{"compound": "intermetallic Rh7Zn", "space_group": "Fm-3m", "method": "HSE", "incompressibility [GPa]": 266}
{"compound": "In2AlGa2P4As", "space_group": "Cm", "system": "-2.4% uniaxial strain along [100]", "method": "PET-OMat-S (machine-learned potential)", "strain-induced change in total energy [meV/atom]": 4.718, "uniaxial normal stress (compression negative) [GPa]": -2.703}
{"compound": "intermetallic Mn3FePt4", "space_group": "P4/mmm", "method": "rVV10", "remark": "not the ground state", "frequency of the lowest Γ-point optical mode (negative values denote imaginary frequencies) [cm⁻¹]": 52.35}
{"compound": "ordered Rb0.5Na0.5AgTe", "space_group": "P-3m1", "method": "HSE", "volume [Å³/atom]": 30.3}
{"compound": "intermetallic Y3PdZn2Al3", "space_group": "P-62m", "method": "r²SCAN", "density [g cm⁻³]": 5.380, "mean nearest-neighbor separation [Å]": 2.772, "a [Å]": 6.938, "lattice parameter c [Å]": 4.330, "mean Pd-site bond distance (CN = 9) [Å]": 2.767}
{"compound": "C4H5N3O2", "space_group": "P1", "system": "at p = 4 GPa", "method": "rVV10", "remark": "doubtful: it relaxed to a cell whose proportions differ from the given one's by over 8%", "directionally averaged hole effective mass (harmonic mean) [mₑ]": 1.161}
{"compound": "Rb2CuCrCl6 (rubidium copper chromium chloride)", "space_group": "P-3m1", "system": "120-degree spiral spin configuration", "method": "GGA-PBEsol", "calculated band gap [eV]": 0.69}
{"compound": "La6IrO12 (lanthanum iridium oxide)", "space_group": "R-3", "method": "r²SCAN", "remark": "doubtful: two programs disagree under PBEsol", "median photon energy of the optical transitions [eV]": 6.988}
{"compound": "Al5Sn3", "space_group": "P4/mmm", "method": "r²SCAN", "volume [Å³/atom]": 20.4}
{"compound": "C1 Gd2 N2 O2", "space_group": "P-3m1", "system": "+1.5% equibiaxial strain in (0001)", "method": "PET-OMat-S (machine-learned potential)", "volume [Å³/atom]": 15.1}
{"compound": "Ge2 Ni3 Si1 Zr3", "space_group": "P-62m", "method": "MACE-MPA-0 (machine-learned potential)", "formation energy per atom [eV/atom]": -0.77}
{"compound": "hexagonal close-packed nickel", "system": "-2% equibiaxial strain in (10-10)", "method": "r²SCAN", "volume [Å³/atom]": 10.3, "expt.": "unstrained Ni (Fm-3m): volume 10.94 Å³/atom (293 K, diffraction)"}
{"compound": "calcium iridate (CaIrO3)", "space_group": "P6322", "system": "+0.5% equibiaxial strain in (0001)", "method": "LDA", "mean density of states in a window of roughly ±0.2 eV centred on E_F [states/eV per atom]": 0.550}
{"compound": "gamma-lead tetragermanate", "system": "+3.6% strain along the [100] axis, no transverse cell relaxation", "method": "PET-MAD-S 1.6 (machine-learned potential)", "strain-induced change in total energy [meV/atom]": 8.436, "uniaxial normal stress (compression negative) [GPa]": 5.697}
{"compound": "ordered Sc4CNSe1.5S0.5", "space_group": "C2/m", "method": "r²SCAN", "volume [Å³/atom]": 15.6}
{"compound": "Al2PbZrO6 (aluminum lead zirconium oxide)", "space_group": "R3", "system": "R3-ordered, unlike-pair fraction 23%", "method": "GGA-PBEsol", "volume [Å³/atom]": 11.2}
{"compound": "intermetallic CrPt6Mn", "space_group": "P4/mmm", "method": "GGA-PBEsol", "mean density of states in a window of roughly ±0.2 eV centred on E_F [states/eV per atom]": 1.112, "spin polarization near the Fermi level [%]": 48.38, "largest atomic spin magnetic moment [Bohr magnetons]": 3.715, "magnetocrystalline anisotropy energy (positive for an easy axis) [meV/atom]": 0.020, "magnetocrystalline anisotropy constant K (K > 0 for an easy axis) [MJ/m³]": 0.225, "orbital moment of the most magnetic element [Bohr magnetons]": 0.058}
{"compound": "As1 N2 P1 Sr4 Zn2", "space_group": "Pm", "method": "HSE", "calculated E_g (direct) [eV]": 1.708}
{"compound": "β-Ti3Au", "method": "HSE", "remark": "doubtful: it includes the strain energy of another functional's geometry", "formation energy per atom [eV/atom]": -0.34}
{"compound": "Br2 Ge1 La2", "space_group": "P-3m1", "system": "at the lattice parameters of La2SiBr2", "method": "r2SCAN+D3(BJ)", "incompressibility [GPa]": 27}
{"compound": "Ta5TiGa2C2 (tantalum titanium gallium carbide)", "space_group": "Amm2", "method": "HSE", "mean density of states in a window of roughly ±0.2 eV centred on E_F [states/eV per atom]": 0.341}
{"compound": "Ag2 Mg1 Se3 Si1 Te1", "space_group": "P1", "method": "r²SCAN", "density [g cm⁻³]": 4.956, "mean nearest-neighbor separation [Å]": 2.448}
{"compound": "intermetallic Y3Fe2Co6Ni", "space_group": "R-3m", "method": "PBEsol+DMFT", "largest long-lived d-shell local moment in the paramagnetic state [Bohr magnetons]": 1.801, "highest instantaneous on-site magnetic moment of the d electrons [Bohr magnetons]": 2.353, "QP mass enhancement": 2.890}
{"compound": "S3 Se1 Sn1 W1", "space_group": "R3m", "method": "r2SCAN+D3(BJ)", "volume [Å³/atom]": 20.9}